Calculated properties

compound & space group & system & theory & calculated band-gap energy [eV] & measured \\
\hline
MoSTe & #186 & 2D slab, 5 ML & DFT (LDA) & 0.00 & - \\
CoAg2Cu & #99 & - & DFT (PBEsol) & 0.00 & - \\
wurtzite Si0.5Ge0.5 & #186 & - & DFT (r2SCAN) & 0.67 & Si0.5Ge0.5 (alloy, amorphous): optical gap 1.43 eV (film, hydrogenated a-Si,Ge:H, about 50 at.% Ge, magnetron sputtered, Tauc plot) \\
magnesium silicon arsenide & #33 & (010)-oriented surface, 4.2-Å-thick slab & HSE06@PBE & 2.07 & bulk MgSiAs2 (I-42d): band gap 1.83 eV \\
RhBi & - & film with its surfaces parallel to the (10-10) planes, slab thickness of about 7 Å & RPBE & 0.00 & - \\
β-cesium chloride & - & - & DFT (LDA) & 4.59 & CsCl (CsCl type, Pm-3m): band gap 8.3 eV (mostly low-temperature values) \\
WMo2 & #65 & (010)-oriented surface, 19.8-Å-thick slab & DFT (LDA) & 0.00 & - \\
4H-tin disulfide & - & 2D slab, 2 ML & PBEsol+D3 & 1.25 & bulk SnS2 (4-layer polytype, P63mc): band gap 2.22 eV (optical absorption) \\
Ca4PAsI2 & #12 & (010)-oriented surface, 8.7-Å-thick slab & DFT (PBE) & 1.38 & - \\
WCo & P-6m2 & (11-20) surface, 6.7 Å film & DFT (PBEsol) & 0.00 & - \\
cesium hexafluorobromate & #148 & - & PBE+D3 & 4.05 & - \\
scandium aluminate & #161 & - & GW (G0W0 from PBE) & 7.32 & - \\
beta-sodium disulfide & - & - & HSE06@PBE & 2.26 & - \\
purple plague (AuAl2) & #225 & (111)-oriented surface, 10.4-Å-thick slab & DFT (LDA) & 0.00 & bulk AuAl2 (Fm-3m): band gap 0 eV (a metal, no gap) \\
cubic LaAlO3 & Pm-3m & - & r²SCAN+D3(BJ)-ATM & 4.03 & LaAlO3 (R-3c): band gap 5.6 eV (single crystal, optical measurement) \\
ordered W0.5Mo0.5Se2 & #8 & 2D slab, 2 ML & PBE0@PBE & 2.35 & W0.5Mo0.5Se2 (monolayer, P63/mmc): optical gap 1.57 eV (monolayer, 300 K, photoluminescence) \\